Calculated properties

[AM05] cubic perovskite AlBiO3: volume = 11 Å³ per atom
[LDA] ScAl2N3 [P3m1]: volume = 11 Å³ per atom
[PBEsol] tantalum niobium nitride (TaNb2N3) [C2/m]: volume = 10 Å³ per atom
[LDA] NiAl4 intermetallic [C2/m], under 15 GPa: volume = 13 Å³ per atom
[PET-OMat-S+D3(BJ) (machine-learned potential)] ordered Ba0.5Sr0.5TiO3 [Pmm2], biaxial ε_∥ = -1%, (100) plane (remark: doubtful: the cell's symmetry or starting geometry may have kept it from a lower structure): volume = 13 Å³ per atom
[GFN1-xTB (tight binding)] ordered Ga1.5Al0.5O3 [R3], biaxial ε_∥ = +4.5%, (0001) plane: volume = 11 Å³ per atom
[PBEsol] ordered Ta3Sn0.5Ge0.5 [Pm-3], biaxial ε_∥ = +0.5%, (001) plane: volume = 18 Å³ per atom
[PBE] tantalum molybdenum zinc germanide (Ta3Mo3ZnGe) [R3], uniaxially strained by +1.6% along [0001]: volume = 16 Å³ per atom
[r2SCAN] C15 HfZn2 [Fd-3m]: volume = 16 Å³ per atom [experiment: volume = 16.34 Å³/atom (diffraction)]
[PBE+D3] CO4Sn [P2_1]: volume = 12 Å³ per atom
[r2SCAN] ordered In1.5Al1.5N2P [P3m1], under 9 GPa: volume = 15 Å³ per atom
[PBE+D3(BJ)] sodium copper fluoride (NaCuF2) [P4/mmm]: volume = 12 Å³ per atom
[PBEsol] barium titanium tin oxide (Ba2TiSnO6) [P4/mmm], uniaxially strained by +3% along [100]: volume = 14 Å³ per atom
[MEAM (force field)] CoAl3 intermetallic [Pm-3m], uniaxially strained by +3% along [111]: volume = 14 Å³ per atom
[SevenNet-0 (machine-learned potential)] HfTaNb2N4 [P4/mmm]: volume = 11 Å³ per atom
[PBE] ordered Sc0.25Ga0.5Al0.25N [P3m1], under 16 GPa: volume = 11 Å³ per atom
[PBE] Li5O5Sb [C2/m]: volume = 10 Å³ per atom [experiment: volume = 9.64 Å³/atom (diffraction)]
[WC] ordered Mg0.375Zn0.625O [Pm], biaxial ε_∥ = -1%, (001) plane: volume = 12 Å³ per atom
[PBEsol] ordered GaP0.5Sb0.5 [P-4m2], biaxial ε_∥ = +2%, (001) plane: volume = 25 Å³ per atom
[rVV10] CdGe2Br6 [P-3m1]: volume = 30 Å³ per atom
[LAK] Sr4Bi3 intermetallic [I-43d]: volume = 39 Å³ per atom [experiment: volume = 36.81 Å³/atom (diffraction)]
[PBEsol] indium silver oxide (InAgO) [P-42m]: volume = 20 Å³ per atom
[r2SCAN] cubic Laves phase Al2Y: volume = 20 Å³ per atom
[SevenNet-l3i5 (machine-learned potential)] BrCl2CsPb perovskite [P4/mmm], uniaxially strained by -1% along [100]: volume = 39 Å³ per atom
[MACE-MPA-0 (machine-learned potential)] ordered K1.5Na0.5TeO3 [P-3], biaxial ε_∥ = -2.4%, (0001) plane: volume = 18 Å³ per atom
[GFN1-xTB (tight binding)] ordered Sn0.25Ge0.75 [P6_3mc], uniaxially strained by -1.5% along [0001]: volume = 26 Å³ per atom
[PBE] ordered Zn0.75Hg0.25S0.5Se0.5 [Pmm2]: volume = 23 Å³ per atom
[PET-OMat-S (machine-learned potential)] gallium niobium oxide (GaNbO4) [Cmmm]: volume = 11 Å³ per atom [experiment: GaNbO4 (C2): volume = 12.59 Å³/atom (diffraction)]
[PBE] defect chalcopyrite CdGa2Se4: volume = 27 Å³ per atom [experiment: volume = 25.28 Å³/atom (diffraction)]
[SevenNet-l3i5 (machine-learned potential)] wurtzite BeTe: volume = 23 Å³ per atom
[SevenNet-0 (machine-learned potential)] wolframite-type ScTaO4 [P2/c]: volume = 12 Å³ per atom
[WC] ordered ZnS0.8Se0.2 [Cm]: volume = 20 Å³ per atom